First-principles data

r²SCAN gives trigonal Cu₂YLiP₂ (P3̄m1) a density of 5.27 g/cm³, an energy above competing phases of -29 meV/atom, a cohesive energy of 4.29 eV/atom and a states at Fermi level of 0.05 per eV per atom.
HSE06 predicts that orthorhombic ZnGeAsP (Pmc2₁) has a calculated band gap of 0.9 eV.
r2SCAN+rVV10 predicts that trigonal ZrCu₂Br₆ (P3̄) has a net magnetic moment of 0.0 μB per atom.
r2SCAN+rVV10 gives hexagonal YLiCl₂ (P6₃/mmc) a lowest optical vibration at Γ of 55 cm⁻¹ and a highest vibration at Γ, with the longitudinal shift of 389 cm⁻¹.
PBE predicts that trigonal ZrY₄Ge₃ (P3̄1m) has a formation energy of -0.8 eV per atom.
at 0 K, PBEsol predicts that Rb2TlPb3F9 (P31m) has a largest clamped Pockels coefficient r of 6.71 pm/V, a largest clamped n³r of 36.6 pm/V and a largest clamped n³r over the permittivity along the field of 1.28 pm/V.
HSE06 gives tetragonal TiK₂OF₄ (P4mm) an electronic permittivity of 2.16, a lowest optical vibration at Γ of 59 cm⁻¹ and a highest vibration at Γ, with the longitudinal shift of 875 cm⁻¹.
r²SCAN gives LiSn (Pmma) a net magnetic moment of 0.0 μB per atom.
r2SCAN+rVV10 predicts that cubic Sn₂K₂O₃ has a volume of 20 Å³ per atom. Experimentally, Sn2K2O3 (R-3m) has a volume of 21.28 Å³/atom (diffraction).
r²SCAN gives tetragonal IrNa₄Ge (I422) a phonon-limited resistivity at 300 K along the best direction of 3.50 μΩ cm, a ratio of the highest to the lowest resistivity by direction of 5.25, a phonon-limited resistivity at 77 K by Ziman's formula in r2SCAN of 1.37 μΩ cm, a rise of the phonon-limited resistivity with temperature at 300 K in r2SCAN of 0.356 % per K, a Drude lifetime of the electrons at 300 K in r2SCAN of 52.4 fs and a plasma energy in r2SCAN of 3.50 eV.
r2SCAN with independent particles and HSE06's gap gives tetragonal Ag₂KPS₄ (I4̄2m) (gap: HSE06, wavelength: 1064, thickness: 500) an electronic permittivity by independent particles of 5.28.
r2SCAN+rVV10 gives Li6Mg5In4Cl20 (C2/m) a formation energy of -1.9 eV per atom.
HSE06 predicts that rhombohedral HgSiO₃ (R3̄) has a net magnetic moment of 0.0 μB per atom.
time-dependent LDA gives Sr2LaNi (Cmcm) a main peak of electron energy loss by TDDFT of 9.3 eV.
HSE06 gives BiAsO4 (P21/c) a calculated band gap of 4.8 eV.
r2SCAN+rVV10 gives GeSiAs2Se2 (Pnna) a formation energy of -0.3 eV per atom.
r²SCAN gives rhombohedral Pt₃Zn₂O₈ (R3̄m) a volume of 12 Å³ per atom.
r2SCAN+rVV10 gives monoclinic tin thiohypodiphosphate (Sn₂P₂S₆) (Pc) a formation energy of -0.4 eV per atom.
r²SCAN gives rhombohedral ReLiO₃ (R3c) a formation energy of -1.9 eV per atom.
r²SCAN gives rhombohedral ZnCd₃Na₄F₁₂ (R3) a net magnetic moment of 0.0 μB per atom.
linear response in PBEsol predicts that hexagonal BeHfB (P6̄m2) has an electron-phonon coupling λ of 0.36.
time-dependent LDA predicts that orthorhombic BeTc₂B (Amm2) has a main peak of electron energy loss by TDDFT of 26.6 eV.
an optimally tuned hybrid with spin-orbit coupling predicts that cubic RaLiF₃ (Pm3̄m) has a calculated band gap of 11.4 eV.
HSE06 gives KSnF3 (Pnma) a calculated least direct gap of 4.36 eV.
r²SCAN predicts that tetragonal InNd₂Ge₂ (P4/mbm) has a volume of 25 Å³ per atom. In the lab, it shows a volume of 24.30 Å³/atom (diffraction).
r²SCAN gives cubic MgCs₂Br₄ (Fd3̄m) a density of 3.32 g/cm³, an energy above competing phases of 95 meV/atom and a cohesive energy of 3.04 eV/atom.
PBEsol predicts that trigonal Bi₆LiTe₂ (P3̄m1) has a volume of 31 Å³ per atom.
r²SCAN gives Sr2B2O5 (C2/c) a net magnetic moment of 0.0 μB per atom.
PBEsol predicts that YIn2 (Imma) has a mean linear thermal expansion at 300 K in the full quasi-harmonic approximation by PBEsol of 16.6 10⁻⁶/K and a share of the positive part of the expansion at 300 K that modes with a negative Grüneisen parameter cancel, by PBEsol of 0.0 %.
GW (G₀W₀@r2SCAN) gives rhombohedral perovskite cesium germanium chloride a calculated band gap of 3.4 eV.
isotropic Eliashberg theory in PBEsol predicts that tetragonal RhSr₂Ge (P4/nmm) has a superconducting temperature by isotropic Eliashberg theory of 0.0 K.
HSE06 predicts that 2H-copper indium oxide (P6₃/mmc) has a calculated band gap of 1.7 eV.